Computed values

formula; space group; case; theory; remark; formation energy [eV per atom]; experiment
Cd8SSeTe6; No. 25; -; DFT (PBE); -; -0.5; -
HfSSe; No. 160; -; DFT (PBEsol); doubtful: it includes the strain energy of another functional's geometry; -1.3; -
HfTiO4; Pmmm; -; SevenNet-0 (machine-learned potential); -; -3.3; HfTiO4 (orthorhombic alpha-PbO2 type, disordered, Pbcn): formation enthalpy -2034 kJ/mol (powder, 298 K, oxide-melt solution calorimetry with tabulated oxide enthalpies)
Ga3AlLi4O8; No. 1; -; SevenNet-l3i5 (machine-learned potential); -; -2.2; -
ordered W0.5Mo0.5Se2; No. 59; atomically thin sheet, 1 layer; PET-OMAD-S+D3(BJ) (machine-learned potential); -; -0.5; -
GaAl5N6; No. 157; -; PBE+D3; doubtful: it includes the strain energy of another functional's geometry; -1.3; -
TiHfSiGeO8; No. 119; -; MS2; doubtful: it includes the strain energy of another functional's geometry; -2.9; -
PtSn3Se4S4; No. 12; -; PET-OMat-S (machine-learned potential); -; -0.4; -
Bi3SbTe6; No. 6; -; DFT (LDA); doubtful: it includes the strain energy of another functional's geometry; -0.2; -
Ba6SiGeO10; No. 121; -; DFT (PBEsol); -; -2.8; -
ZrSiSe; No. 129; -; PET-OMAD-S (machine-learned potential); -; -1.2; -
Al2CoRh; No. 123; -; DFT (PBE); -; -0.8; -
TaMoS4; C2/m; sheet, 1 layer; DFT (LDA); doubtful: it includes the strain energy of another functional's geometry; -1.2; -
CsRbTi4C2P2; I4mm; -; DFT (PBE); -; -0.5; -
Mn2CrO6; -; atomically thin sheet; DFT (PBE); -; -1.6; -
BaHCl; No. 129; -; revTPSS; doubtful: it includes the strain energy of another functional's geometry; -1.7; -
Sn2ZrHfS8; No. 6; -; optB88-vdW; doubtful: it includes the strain energy of another functional's geometry; -1.1; -
SnCa2O4; No. 55; -; DFT (PBE); -; -2.5; -
ZnHgCdS3; No. 156; -; DFT (PBE); -; -0.5; -
Ga3In3S2Se4; No. 8; atomically thin sheet, 1 layer; PBE+D3(BJ); -; -0.5; -
YRu2Si2; I4/mmm; -; DFT (PBEsol); -; -0.9; -
Mg4Zn3O7; R3m; -; DFT (LDA); doubtful: it includes the strain energy of another functional's geometry; -2.3; -
GeTiO4; No. 65; -; DFT (LDA); doubtful: it includes the strain energy of another functional's geometry; -2.7; -
TaNb2CN2; Imm2; -; DFT (r2SCAN); -; -1.0; -
Fe2SbAsS2; No. 2; -; PET-OMat-S (machine-learned potential); -; -0.4; -
Ti5HfN6; No. 12; -; DFT (LDA); -; -2.2; -
Nb5HfN6; No. 187; -; DFT (PBEsol); -; -1.5; -
NbTiGe4; No. 22; -; SevenNet-0 (machine-learned potential); -; -0.4; -
GeSiO4; Cmmm; -; DFT (r2SCAN); doubtful: it includes the strain energy of another functional's geometry; -2.4; -
Bi2O2Te; No. 139; -; DFT (PBE); -; -0.9; -
ordered Sn0.5Ge0.5; No. 166; -; DFT (PBEsol); -; 0.0; -
IrPd; No. 166; -; PET-OMAD-S (machine-learned potential); -; 0.0; -